DFT results

Compound & Space group & System & experimental value & Method & Remark & Volume [Å^3/atom] \\
\hline
TaV$_2$MoO$_6$ & R3, rhombohedral & - & - & SevenNet-l3i5 (machine-learned potential) & - & 12.0 \\
LaOs$_2$Si$_2$ & I4/mmm, tetragonal & - & - & HSE06 hybrid DFT & - & 17.8 \\
TiGaSi & Cmcm & +0.8% uniaxial strain along [010] & - & r2SCAN meta-GGA & - & 15.0 \\
Sc$_3$WO & Pm-3m, cubic & - & - & r2SCAN meta-GGA & - & 16.5 \\
Ta$_4$NbTiC$_3$ & P3m1, trigonal & - & - & HSE06 hybrid DFT & - & 13.6 \\
CaTiIr$_2$ & P4/mmm, tetragonal & - & - & DFT-LDA & - & 16.3 \\
AgZnVS$_2$O$_2$ & C2, monoclinic & - & - & PBEsol+U & - & 18.3 \\
Hf$_2$N$_2$S & Immm, orthorhombic & - & - & DFT (PBEsol) & - & 16.2 \\
CsLi2SeCl & I4mm & - & - & r2SCAN meta-GGA & - & 25.7 \\
RbNa$_4$AuP$_2$ & R-3m, rhombohedral & - & - & DFT (PBEsol) & - & 25.3 \\
wurtzite InP & P63mc & +1.5% uniaxial strain along [1-100] & unstrained InP (F-43m): volume 25.27 Å³/atom (diffraction) & Vashishta (force field) & - & 26.0 \\
Au$_2$InGaSe$_4$ & I-4, tetragonal & - & - & PET-OMat-S+D3(BJ) (machine-learned potential) & - & 26.0 \\
CoNiAgIr & Pmm2, orthorhombic & - & - & SevenNet-l3i5 (machine-learned potential) & - & 13.7 \\
RhAgCu$_2$ & Fm-3m, cubic & - & - & r2SCAN+D3(BJ) & - & 13.2 \\
AlTe & R3m, rhombohedral & - & - & r2SCAN+rVV10 & - & 31.4 \\
HfZrTa$_2$Ge$_2$ & I4mm, tetragonal & uniaxial strain ε = -0.5% along [110] & - & MACE-MPA-0 (machine-learned potential) & - & 18.6 \\
Ti4AuIn3 & P4/mmm & - & - & HSE06 hybrid DFT & - & 18.3 \\
TaVCu$_6$Zn$_4$ & I4/mmm, tetragonal & - & - & r2SCAN meta-GGA & - & 12.8 \\
CdZn$_2$SSe$_2$ & Cm, monoclinic & uniaxial strain ε = +3% along [100] & - & PET-OMAD-S (machine-learned potential) & - & 23.3 \\
PbSTe & P6$_3$mc, hexagonal & - & - & r2SCAN+rVV10 & - & 27.4 \\
PdAu4Sn & C2/m & - & - & r2SCAN meta-GGA & - & 17.8 \\
CaCdOS & P63mc & - & - & HSE06 hybrid DFT & - & 19.6 \\
EuAgSF & P4/nmm, tetragonal & - & - & SevenNet-0 (machine-learned potential) & - & 19.0 \\
CrGa$_2$ & P6/mmm, hexagonal & - & - & MACE-MPA-0 (machine-learned potential) & - & 14.8 \\
Al$_4$AsS$_3$ & I4/mmm, tetragonal & uniaxial strain ε = +3.6% along [001] & - & DFT (PBEsol) & - & 17.4 \\
Zr$_4$Ta & P-1, triclinic & - & - & EAM (force field) & - & 21.8 \\
Sr2RuH6 & Fm-3m & +2% biaxial strain in the (001) plane & unstrained Sr2RuH6 (Fm-3m): volume 12.19 Å³/atom (diffraction) & DFT-LDA & - & 11.8 \\
Mg2ZnO3 & P3m1 & - & - & r2SCAN meta-GGA & - & 11.8 \\
L21 VNi$_2$Al & - & - & - & r2SCAN meta-GGA & - & 11.9 \\
ScTi & P-3m1, trigonal & 4/4 SL & - & DFT-LDA & doubtful & 19.0 \\
MgTe & R3m & at 1 GPa & MgTe (P63mc) at ambient pressure: volume 33.00 Å³/atom (diffraction) & PET-OMat-S (machine-learned potential) & - & 33.6 \\
InAl$_2$GaAsSb$_3$ & Pm, monoclinic & - & - & TM & - & 28.4 \\